Computed values

Cs2ZnSn3Se8 (P212121)
functional: vdW-DF3-opt2
volume: 32.0 Å^3/atom
measured: volume = 32.44 Å³/atom (293 K, diffraction)

antifluorite dipotassium selenide
functional: r2SCAN-L
volume: 37.1 Å^3/atom
measured: volume = 37.69 Å³/atom (diffraction)

La-Ni compound La3Ni (Pnma)
functional: MACE-MPA-0 (a learned potential that was trained on PBE), at its own relaxed structure and not DFT's
volume: 29.9 Å^3/atom

yellow indium monochloride
functional: revPBE+D3
volume: 28.8 Å^3/atom
measured: volume = 29.56 Å³/atom (diffraction)

chalcocyanite (cupric sulfate)
functional: r2SCANh
volume: 11.3 Å^3/atom
measured: volume = 11.36 Å³/atom (diffraction)

Cr2O3 (R-3c)
functional: DFT-PBEsol
volume: 9.3 Å^3/atom
measured: volume = 9.66 Å³/atom (diffraction)

Na2Ga2GeS6 (Fdd2)
functional: BLYP
volume: 26.1 Å^3/atom
measured: volume = 23.31 Å³/atom (293 K, diffraction)

ZnCo2O4 (Fd-3m)
functional: PBE+D3
volume: 9.5 Å^3/atom